Simulation summary

InAlPAs (space group Pmm2), ε_biax = +3% in the (001) plane by revPBE+D3(BJ) → computed min. direct gap 0.839 eV
CaAl2S4 (space group Fd-3m) by r²SCAN → computed min. direct gap 3.050 eV; vs measured: CaAl2S4 (Fddd): band gap 4.83 eV (single crystal, 13 K, optical absorption)
MgSnO2 (space group P4mm) by r2SCAN+rVV10 → computed min. direct gap 2.310 eV
Na3Cl2F (space group I4/mmm) by GW (G0W0@PBE) → computed min. direct gap 8.184 eV
ordered MoS1.5Se0.5 (space group P3m1) by r²SCAN → computed min. direct gap 1.431 eV
ordered Si0.75Ge0.25 (space group P-4m2) by HSEsol → computed min. direct gap 1.201 eV
WMoO6 (space group Amm2), -1.5% uniaxial strain along [010] by PBE0@PBE → computed min. direct gap 3.689 eV
MgScSe2I (space group I-4m2) by LAK → computed min. direct gap 2.414 eV
SnPtS4, two-dimensional crystal, in-plane εxx = εyy = +1% by LDA → computed min. direct gap 1.623 eV
Ga5AlP4As2 (space group Cm), ε_biax = -1.5% in the (100) plane by HSE06@PBE → computed min. direct gap 2.166 eV
Mg3CdZn4O8 (space group Pm), ε_biax = +3% in the (001) plane, all other strains zero by PBE → computed min. direct gap 1.203 eV
ordered Si0.5Ge0.5 (space group Pmma), ε_biax = +2.4% in the (100) plane by PBE (remark: doubtful: the gap is so narrow that the bands may be crossed or inverted) → computed min. direct gap 0.489 eV
ordered In0.5Al0.5N (space group P3m1), under uniaxial strain of -0.75% in the [0001] direction by HSE06@PBE → computed min. direct gap 2.145 eV; vs measured: In0.5Al0.5N (alloy, wurtzite, P63mc): optical gap 2.56 eV (film, sputtered on sapphire, degenerate n-type 10^20-10^21 cm-3, Burstein-Moss shifted)
β-Ga2O3 (space group C2/m), [010] axis strained by +2%, remaining dimensions unchanged by r²SCAN → computed min. direct gap 2.432 eV; vs measured: unstrained Ga2O3 (β, C2/m): smallest direct gap 4.9 eV (ARPES)
tetragonal LaOF by r²SCAN → computed min. direct gap 5.429 eV
In3Al2BN6 (space group P31m), -0.5% uniaxial strain along [0001] by PBE0@PBE → computed min. direct gap 2.534 eV
YInGaN3 (space group C2/m) by HSE03 → computed min. direct gap 1.783 eV
HfPtSi (space group F-43m), at 16 GPa by PBEsol → computed min. direct gap 2.184 eV
ordered Ge0.5Si2.5N4 (space group Pm), ε_biax = -0.75% in the (001) plane by r²SCAN → computed min. direct gap 4.634 eV
Tl2LiSbI6 (space group Fm-3m) by HSE06 → computed min. direct gap 2.734 eV
InGaAl2S6 (space group Cm) by vdW-DF-cx → computed min. direct gap 0.989 eV
In2ScAlN4 (space group Cm), -2% uniaxial strain along [100] by PBE → computed min. direct gap 1.401 eV
In2PCl (space group P-6m2) by HSE06@PBE → computed min. direct gap 1.062 eV
ordered Sn0.2Si0.3Ge0.5 (space group I-4m2), ε_biax = +2.4% in the (001) plane by revPBE (remark: doubtful: the gap is so narrow that the bands may be crossed or inverted) → computed min. direct gap 0.044 eV